compound, symmetry, system, method, remark, electron work function [eV], experimental value
TiO (10-11), #189, 4.7 Å film, DFT (r2SCAN), -, 3.33, TiO (phase not stated): work function 4.7 eV (photoemission spectroscopy)
ScInN2 (110), #123, 6.8 Å film, DFT-PBE, -, 3.79, -
CuZnAsBr, #160, "isolated sheet, 4 layers", DFT (LDA), doubtful, 5.26, -
PtPdGeSi (001), #11, 18.2 Å film, DFT-PBEsol, -, 4.57, -
Sb4S3SeTe2, -, "neutral Te-on-Sb antisite (site 1 of 4) in a sheet, 20-atom cell", r2SCAN+D3(BJ), doubtful, 4.47, -
HfZrSn2Te8, -, sheet, DFT (LDA), -, 5.36, -
WAs2, C2/m, "(100) surface, 4.0 Å film", DFT-PBEsol, -, 4.60, -
WRh3 (0001), #194, 6.5 Å film, BLYP, -, 4.90, -
WAl5, P6322, "(10-10) surface, 4.2 Å film", DFT (LDA), -, 4.70, -
B19 WIr (001), -, 4.9 Å film, DFT (r2SCAN), -, 5.17, -
CoCrS2Br2, -, "neutral Br-on-S antisite (site 2 of 2) in a sheet, 36-atom cell", DFT-PBE, -, 5.43, -
graphite (C), P63/mmc, "sheet, 3 layers", DFT (LDA), -, 4.51, "C (graphene, P63/mmc): work function 4.34 eV (monolayer, film)"
FeSi-type OsSi (001), #198, 7.2 Å film, DFT (r2SCAN), -, 4.90, -
FeNi3ZnAl3 (110), #99, 4.1 Å film, DFT-PBE, -, 4.53, -
TaTiC2 (110), #123, 6.6 Å film, DFT-PBEsol, -, 3.73, -
CaGa (100), #63, 3.9 Å film, DFT-PBEsol, -, 2.34, -
Ga2CO (11-20), #156, 6.6 Å film, PW91, -, 5.03, -
Ta, Im-3m, "(111) surface, 7.6 Å film", DFT (r2SCAN), -, 3.79, "work function 4 eV (bcc, single crystal, (111) face, thermionic emission)"
gupeiite (Fe3Si), -, "(110) face, 7.9 Å film", DFT (r2SCAN), -, 4.72, -
Ca2CuO2Br2, -, "point defect Te_{Br} in a sheet, 1 in 8", r2SCAN+SOC, doubtful, 5.68, -
CuO (101), #131, 7.7 Å film, PBE+U, -, 5.07, "CuO (tenorite, C2/c): work function 5.3 eV"
Ti2Cu (001), #139, 15.9 Å film, DFT (r2SCAN), -, 3.97, -
LaRhGe3 (100), #107, 6.7 Å film, DFT (r2SCAN), -, 3.97, -
VCoNiSi3, R3m, "(11-20) surface, 7.6 Å film", DFT-PBE, -, 4.63, -
SrPtIn2 (001), #63, 11.8 Å film, DFT-PBEsol, -, 3.94, -
LaNiBP (100), #129, 12.1 Å film, DFT-PBEsol, -, 3.43, -
TaSe2, -, "Y substituting for Ta in a sheet, 25% Y", optB88-vdW, -, 5.76, -
RbAgHfTe3 (010), #11, 6.2 Å film, DFT-PBEsol, -, 4.30, -
CoPt2Cu (110), #47, 6.5 Å film, DFT-PBEsol, -, 5.29, -
WSe2, -, "point defect W_{Se}[0] in a sheet, 36-atom cell", DFT-PBE, doubtful, 4.19, -
Nb3W (110), #225, 9.2 Å film, DFT-PBE, -, 4.51, -
alabandite (MnS), -, "(001) face, 20.4 Å film", DFT-PBE, not the ground state, 4.09, -